First-principles data

Within DFT-PBEsol, AgAlSiSe4 (space group I-4) (remark: without LO-TO splitting) is found to have a highest-frequency Γ mode without LO–TO splitting of 414 1/cm.
Within PET-OMat-S (machine-learned potential), MgNiAg4Si2S8 (space group Amm2) is found to have a lowest zone-center optical phonon frequency (negative if imaginary) of 38.65 1/cm.
Within PBEsol+D3(BJ)-ATM+SOC, U2W (space group I4/mmm) is found to have an E_f of 0.23 eV/atom.
In8P3Sb5 (space group C222) was studied in hybrid DFT (HSE06), where its average DOS within approximately ±0.4 eV of the Fermi level equals 0.355 states/eV per atom.
Within SevenNet-l3i5 (machine-learned potential), ordered Zr0.5Ti0.5PtSi (space group P-4m2) is found to have a single-crystal elastic constant C44 of 39.61 GPa, a Poisson's ratio from the Hill-averaged bulk and shear moduli of 0.386, an aggregate compressional wave velocity VP of 4.736 km/s, a transverse wave speed cT in a polycrystalline solid of 2.038 km/s and a Debye temperature ΘD from the average sound velocity of 260.4 K.
MnFePtCo (space group Imm2) was studied in MACE-MPA-0 (machine-learned potential), where its Debye temperature ΘD from the average sound velocity equals 379.8 K.
Measurements on SnS (Pnma) find a volume of 24.31 Å³/atom (diffraction). Within DFT-PBEsol, SnS (space group I4/mmm) is found to have a mean atomic volume of 25.6 Å3/atom.
Within DFT-PBEsol, W3CrO12 (space group Cm) ((001)-plane biaxial strain: +1%) is found to have a mean atomic volume of 13.7 Å3/atom.
Kr (space group Fm-3m) (at 1 GPa) was studied in GLLB-SC, where its directionally averaged hole effective mass (harmonic mean) equals 1.980 m_e.
Mo3Al4 (space group I4/mmm) (on the lattice of Fe3Al4) was studied in SevenNet-l3i5 (machine-learned potential), where its GH equals 68.79 GPa, its Hill Young's modulus EH equals 193.7 GPa, its single-crystal elastic constant C11 equals 363.5 GPa, its single-crystal elastic constant C12 equals 341.4 GPa, its single-crystal elastic constant C13 equals 316.8 GPa and its single-crystal elastic constant C33 equals 532.1 GPa.
Within DFT (r2SCAN), Ti5Al (space group Cmmm) ((001)-plane biaxial strain: +0.8%) (remark: doubtful: the average over energy may be far from the value at the Fermi level itself, and can even change the other way) is found to have an average DOS within approximately ±0.2 eV of the Fermi level of 1.181 states/eV per atom.
Sc2GeN (space group P63/mmc) was studied in MACE-MPA-0 (machine-learned potential) (remark: without LO-TO splitting), where its highest-frequency Γ mode without LO–TO splitting equals 414 1/cm.
AgAlSTe (space group I212121) was studied in PET-OMat-S (machine-learned potential), where its incompressibility equals 44 GPa.
Within DFT (r2SCAN), ordered In0.75Al0.25P (space group R-3m) (at 6 GPa) (remark: doubtful: the k-mesh, or the interpolation on it, may be too coarse) is found to have an average DOS within approximately ±0.2 eV of the Fermi level of 0.400 states/eV per atom.
La4GeAsTe2 (space group P2/m) ((010)-plane biaxial strain: -1%) was studied in PET-MAD-S 1.6 (machine-learned potential), where its mean atomic volume equals 32.0 Å3/atom.
Within DFT (r2SCAN), VCrB4 (space group Pmma) is found to have a computed bandgap energy of 0.00 eV.
As measured, SrTa2O6 (phase not stated) has a band gap of 4.4 eV (powder). Within DFT-PBEsol, SrTa2O6 (space group P4/mmm) is found to have a computed bandgap energy of 2.08 eV.
BeMg2Te3 (space group Cmc21) was studied in DFT (r2SCAN), where its E_f equals -0.83 eV/atom.
ordered IrRh2Al1.5Ga1.5 (space group Pmmm) was studied in hybrid DFT (HSE06) (remark: doubtful: the average over energy may be far from the value at the Fermi level itself, and can even change the other way), where its average DOS within approximately ±0.4 eV of the Fermi level equals 0.233 states/eV per atom.
Within DFT (r2SCAN), Ta3FePt (space group Cmme) is found to have a computed bandgap energy of 0.00 eV.
Pb2ZnOsO6 (space group I4/m) was studied in DFT-PBEsol, where its E_f equals -1.17 eV/atom.
Within DFT-PBEsol, Y4Rh2Co2BC (space group I4/mmm) (-1.5% uniaxial strain parallel to [001]) is found to have an average strain perpendicular to the loading direction of 0.353 %.
Within DFT (r2SCAN), Al4SiO8 (space group C2/m) is found to have an average electron effective mass of 0.41 m_e.
YIn3B4O12 (space group R32) (at 16 GPa) was studied in hybrid DFT (HSE06), where its computed bandgap energy equals 5.92 eV.
Within MACE-MPA-0 (machine-learned potential), Ru3CuAl2 (space group P3m1) is found to have a single-crystal elastic constant C44 of 69.62 GPa, a Poisson's ratio from the Hill-averaged bulk and shear moduli of 0.303, an aggregate compressional wave velocity VP of 5.902 km/s, a transverse wave speed cT in a polycrystalline solid of 3.137 km/s and a Debye temperature ΘD from the average sound velocity of 435.6 K.
Within rMS-RPBEl, ScTi3Bi2P2 (space group P3m1) (P3m1 site ordering, fraction of unlike pairs = 24%) (remark: doubtful: a label or description may not fit the structure that was computed) is found to have an average DOS within approximately ±0.4 eV of the Fermi level of 0.624 states/eV per atom.
Within WC, ordered Hf0.5Ti0.5RuN (space group Pm) is found to have an average DOS within approximately ±0.2 eV of the Fermi level of 0.432 states/eV per atom.
CaPdAl6 (space group P4/mmm) was studied in revTPSS, where its E_f equals -0.32 eV/atom.
In experiments on unstrained BiVO4 (I41/amd), the volume is 14.63 Å³/atom (diffraction). Within hybrid DFT (HSE06), tetragonal zircon BiVO4 (space group I41/amd) (+2.25% uniaxial strain along [001]) is found to have a mean atomic volume of 14.4 Å3/atom.
AlWTiHf2N5 (space group Imm2) was studied in DFT (r2SCAN), where its average DOS within approximately ±0.2 eV of the Fermi level equals 0.358 states/eV per atom.
Within DFT-PBEsol, FeIr3Ga2 (space group P4/mmm) ((110)-plane biaxial strain: +2%) (remark: doubtful) is found to have a strain energy of 12.29 meV atom⁻¹.
Within MACE-MPA-0 (machine-learned potential), ordered W1.5Mo0.5CuCo5 (space group P4/mmm) is found to have a mean atomic volume of 11.8 Å3/atom.